First-principles data

At the HSE06 hybrid DFT level, tetragonal NaPb4CuTe5 (#82) shows a computed direct band gap of 1.46 eV.
In experiments on NbSiAs (P4/nmm), the resistivity is 410 μΩ cm (300 K). According to DFT (PBEsol), tetragonal NbSiAs (#129) has an intrinsic resistivity at 300 K of 38.6 micro-ohm cm.
According to r²SCAN, from the Fermi surface, tetragonal Y2CoGa8 (#123) has an average unscreened plasma frequency of 5.04 eV.
At the DD-RSH-CAM with spin-orbit coupling level, monoclinic KSbP2S6 (#4) shows a computed energy by which the lowest direct gap exceeds the band gap with the DD-RSH-CAM functional of 0.08 eV.
At the r2SCAN meta-GGA level, tetragonal Li2BeSiS4 (#111) shows a density ρ of 2.12 g/cm3 and a cohesive energy of 4.10 eV atom⁻¹.
According to optB86b-vdW, LiPbSeBr (P4/nmm) has an E_form of -1.02 eV atom⁻¹.
At the HSE06+D3 level, monoclinic ZrSnS4 (#10) shows a volume of 21.7 Å³/atom.
According to r2SCAN meta-GGA, tetragonal ScHfSb (#139) has an E_form of -0.74 eV atom⁻¹.
At the r2SCAN meta-GGA level, orthorhombic Rb3TaO4 (#62) shows a computed direct band gap of 4.24 eV.
According to r2SCAN meta-GGA, orthorhombic NdRu2BeC (#63) has a density ρ of 8.30 g/cm3, a signed distance to the hull of all other phases (positive above) of 0 meV atom⁻¹ and an electronic density of states at the Fermi level N(EF) of 0.51 per eV per atom.
According to r²SCAN+rVV10, YBiOS2 (P4/nmm) has a volume of 21.2 Å³/atom.
At the r²SCAN+rVV10 level, Cs4Sn2Te7 (C2/c) shows a magnetic moment per atom of 0.00 μ_B/atom.